DFT results

According to HSE03, cubic BaNbO3 has a theoretical E_gap of 0.0 eV. At the WC level, SrAuSn2 in Cmcm shows a theoretical E_gap of 0.0 eV. According to HSE06, Pd2Al in I4/mcm has a theoretical E_gap of 0.0 eV. At the HSE06 level, rhombohedral ZnHgAs2P2 in R3m (1 + 1 superlattice) shows a theoretical E_gap of 0.0 eV. According to r²SCAN+rVV10, trigonal CrMoP2 in P-3m1 (1 + 1 superlattice) has a theoretical E_gap of 0.0 eV. At the RS-DDH level, Zn4S2TeSe in I-4 (1 + 1 superlattice) shows a theoretical E_gap of 2.4 eV. According to r²SCAN+rVV10, tetragonal YNi2Si2 in P4/nmm has a theoretical E_gap of 0.0 eV. According to HISS, orthorhombic CoCu2 in Cmcm has a theoretical E_gap of 0.0 eV. At the HSE06 level, trigonal CdZn2Bi2 in P-3m1 shows a theoretical E_gap of 0.0 eV. At the r²SCANh level, orthorhombic ZnHg2TeSe2 in Cmc21 shows a theoretical E_gap of 0.6 eV. At the AM05 level, tetragonal ScIr2Ge in I4/mmm shows a theoretical E_gap of 0.0 eV. According to HSE06, Ge4SeSTe2 in Pm (1 + 1 superlattice) (remark: doubtful: the cells may differ in a second way, such as a distortion that only some of them made, so their differences needn't come from the stated change) has a theoretical E_gap of 0.4 eV. At the MS-PBEl level, WC-type RuB shows a theoretical E_gap of 0.0 eV. At the HSE06 level, orthorhombic HfCoB3 in Cmcm shows a theoretical E_gap of 0.0 eV. At the HISS level, monoclinic TaAsP in Cm shows a theoretical E_gap of 0.0 eV. At the HSE06 level, Mg3ZnSe4 in P-43m shows a theoretical E_gap of 3.2 eV. According to HSE06, rhombohedral CdCN2 in R-3m has a theoretical E_gap of 3.6 eV. As measured, KBr (Fm-3m) has a band gap of 7.5 eV (NaCl structure, approximate value). At the HISS level, rocksalt KBr shows a theoretical E_gap of 6.1 eV. According to HSE06, MgSc2O in R-3m has a theoretical E_gap of 0.0 eV. According to MN15-L, monoclinic NaLiTiCrSe4 in P2/m (1 + 1 superlattice) (remark: doubtful) has a theoretical E_gap of 0.0 eV. At the PBEsol level, rhombohedral ScInTe2 in R3m shows a theoretical E_gap of 0.0 eV. Experimentally, TaNi2Al (Fm-3m) has a band gap of 0 eV (Heusler, a metal, no gap). According to PBEsol+DMFT, TaNi2Al in Fm-3m has a theoretical E_gap of 0.0 eV. According to SOGGA, tetragonal Fe2RbSe2 in I4/mmm has a theoretical E_gap of 0.0 eV. At the PBEsol level, orthorhombic Ir4SiGe in Pmc21 (1 + 1 superlattice) shows a theoretical E_gap of 0.0 eV. At the SG4 level, monoclinic Zn2Hg4TeSSe4 in Cm (1 + 1 superlattice) shows a theoretical E_gap of 0.0 eV. At the SCAN level, tetragonal LaAg2Al2 in I4/mmm shows a theoretical E_gap of 0.0 eV. As measured, AgAlO2 (Pna21) has a band gap of 2.83 eV. According to HSE06, AgAlO2 in P63/mmc has a theoretical E_gap of 2.9 eV. According to LC-ωPBE, tetragonal Li2Nb2FeRuPb2 in P-4m2 (2 + 2 superlattice) (remark: doubtful: differences from other cells or methods may come from unequal k-meshes, smearings or other settings) has a theoretical E_gap of 5.4 eV. According to rMS-RPBEl, tetragonal Rh3Mg2In in P4/mmm has a theoretical E_gap of 0.0 eV. At the HSEsol level, trigonal Mg4ZnHgAs4 in P3m1 (1 + 1 superlattice) shows a theoretical E_gap of 0.6 eV. According to HSE06, monoclinic Ge2HfZrO6 in Pc (2 + 2 superlattice) has a theoretical E_gap of 4.7 eV. According to PBEsol+DMFT, hexagonal VSb in P6/mmm has a theoretical E_gap of 0.0 eV.